Simulation summary

Q: What does DFT (LDA) give for Mn₅CdS (space group #123) (in the unit cell of Mn₅CdSe)?
A: The magnetization M is 0.0 μB/atom.

Task: estimate the DFT-r2SCAN result for Mg₂CdZn₃O₆ (space group #8) (-1.5% [001] uniaxial strain).
Answer: E_strained − E_unstrained 0.914 meV per atom and σ_uniaxial (tensile > 0) -1.529 GPa

Task: estimate the HSE06@PBE result for Sr₃Pb₃Nb₄S₁₆ (space group #12).
Answer: calculated minimum direct band gap 2.637 eV

Q: What does DFT-PBEsol give for Sr₂TiSnO₆ (space group #87) (-0.8% [100] uniaxial strain) (remark: without LO-TO splitting)?
A: The top zone-centre optical mode is 788 cm-1.

As measured, HgS (F-43m) has a volume of 25.05 Å³/atom (diffraction).
Q: What does DFT (LDA) give for HgS (space group #186)?
A: The average volume per atom is 25 Å^3/atom.

Task: estimate the optB88-vdW result for ordered Hf₀.₂₅Zr₀.₇₅Si₀.₅Ge₀.₅ (space group #6).
Answer: average DOS within approximately ±0.2 eV of the Fermi level 0.225 states/eV per atom

Task: estimate the PBE+D3(BJ) result for O1-NiO₂ (space group #164) (ε_biax = +1% in the (0001) plane, all other strains zero) (remark: doubtful).
Answer: static dielectric constant κ 16

Q: What does SevenNet-0 (machine-learned potential) give for PbSiGe2 (space group R3m) (remark: doubtful: it relaxed to a cell whose proportions differ from the given one's by over 8%)?
A: The elastic stiffness coefficient c44 is 8.27 GPa, the Poisson's ratio νH in the Hill approximation is 0.400, the speed of sound (longitudinal, polycrystalline) is 3.041 km s⁻¹, the polycrystalline transverse sound velocity is 1.244 km s⁻¹ and the elastic Debye temperature θD is 138.6 K.

Q: What does DFT-r2SCAN give for Na3LiNb4O12 (space group C2) (+0.75% biaxial strain in the (001) plane) (remark: doubtful)?
A: The hole effective mass mh* harmonically averaged over directions is 3.068 mₑ.

Experimentally, Ni2MnIn (Fm-3m) has a volume of 14.01 Å³/atom (diffraction).
Task: estimate the DFT-PBE result for Ni₂MnIn (space group #225).
Answer: average volume per atom 14 Å^3/atom

Q: What does rev-vdW-DF2 give for SnSi7 (space group P3m1) (on the lattice of GeSi7)?
A: The average DOS within approximately ±0.2 eV of the Fermi level is 0.104 states/eV per atom.

Task: estimate the MACE-MPA-0 (machine-learned potential) result for LuAl₃O₆ (space group #146).
Answer: E_f -3.3 eV/atom

Experimentally, Ag5SbS4 (Cmc21) has a volume of 21.06 Å³/atom (diffraction).
Q: What does PET-OMAD-S (machine-learned potential) give for stephanite (Ag₅SbS₄)?
A: The average volume per atom is 20 Å^3/atom.

Q: What does PET-OMat-S (machine-learned potential) give for Nd₂VCrO₆ (space group #123)?
A: The average volume per atom is 12 Å^3/atom.

Q: What does LAK give for InGaAlSb₃ (space group #8) (initial space group Cm, form 2) (remark: doubtful: it includes the strain energy of another functional's geometry)?
A: The total energy per atom with respect to the Cm (form 1) polymorph is -6.08 meV per atom.

Q: What does DFT-PBE give for TiCo₆Ge₃Si₃ (space group #156) ((0001) in-plane biaxial strain of -1%)?
A: The calculated band gap Eg is 0.0 eV.

As measured, Al2SiO5 (Pnma) has a = 7.673, b = 5.768, c = 7.484 Å (single crystal, single-crystal X-ray diffraction, on the paper's own axes). As measured, unstrained Al2SiO5 (fibrolite (sillimanite), Pnma) has a density of 3.25 g/cm³.
Q: What does DFT-PBEsol give for sillimanite (Al₂SiO₅) (space group #62) (+1% [001] uniaxial strain)?
A: The lattice parameter a is 7.662 Å, the cell parameter along the b axis is 5.783 Å, the c is 7.593 Å, the ρ_calc is 3.199 g/cm^3, the average nearest-neighbour interatomic distance is 1.687 Å and the shortest Si nearest-neighbour distance is 1.590 Å.

Q: What does rSCAN give for Mg₃B₅C (space group #38) (remark: doubtful: it includes the strain energy of another functional's geometry)?
A: The E_f is -0.2 eV/atom.

Task: estimate the AM05 result for RhCuAl₄ (space group #97) (uniaxially strained by +2% along [110], zero transverse strain).
Answer: calculated band gap Eg 0.0 eV

Task: estimate the DFT (LDA) result for As₂SiO₅ (space group #36).
Answer: conduction-band effective mass 0.66 mₑ

Q: What does DFT-r2SCAN give for ordered W₀.₅Mo₀.₅Ge₀.₂₅Si₁.₇₅ (space group #6)?
A: The average DOS within approximately ±0.4 eV of the Fermi level is 0.100 states/eV per atom.

Task: estimate the optB88-vdW result for Ge₂Sc₂Te₅ (space group #156) (remark: doubtful: it includes the strain energy of another functional's geometry).
Answer: E_f -0.7 eV/atom

Q: What does DFT-PBEsol give for VFeC (space group P3m1) (at 4 GPa)?
A: The calculated band gap Eg is 0.0 eV.

Q: What does DFT-PBEsol give for ordered Mg₀.₂Zn₀.₈O (space group #160) ((0001) in-plane biaxial strain of +0.5%)?
A: The εzz (z normal to the (0001) plane) is -0.412 %.

Q: What does DFT-PBEsol give for orthorhombic CrB ((001) in-plane biaxial strain of -1.6%)?
A: The maximum first-shell Cr–neighbour separation r_max is 2.209 Å and the εzz (z normal to the (001) plane) is 0.938 %.

Q: What does DFT-PBEsol give for ordered Ca₀.₅Sr₀.₅ZrO₃ (space group #123) (P = 5 GPa)?
A: The calculated minimum direct band gap is 3.571 eV.

Task: estimate the PBE+D3(BJ) result for ZrBr (space group #166) (in the unit cell of ZrCl) (remark: doubtful).
Answer: average DOS within approximately ±0.2 eV of the Fermi level 0.215 states/eV per atom

Experimentally, Si3N4 (P63/m) has a volume of 10.40 Å³/atom (295 K, diffraction).
Task: estimate the DFT-PBEsol result for β-Si₃N₄ (space group #176) (initial space group P63/m).
Answer: average volume per atom 10 Å^3/atom

Q: What does DFT-r2SCAN give for CdBi₂ (space group #98) (remark: doubtful)?
A: The average DOS within approximately ±0.2 eV of the Fermi level is 0.089 states/eV per atom.

Task: estimate the PET-OMat-S (machine-learned potential) result for HfNiSi (space group F-43m) (+2.25% uniaxial strain along [001]).
Answer: E_strained − E_unstrained 5.987 meV per atom and σ_uniaxial (tensile > 0) 5.218 GPa

Task: estimate the DFT-HSE06 result for CoCdCr4O8 (space group F-43m) (remark: not the ground state).
Answer: maximum local spin moment 2.919 μ_B

Task: estimate the PBE+D3(BJ) result for NaH₄N₃C₃O₄ (space group #2) (+1% [001] uniaxial strain) (remark: doubtful).
Answer: hole effective mass mh* harmonically averaged over directions 7.205 mₑ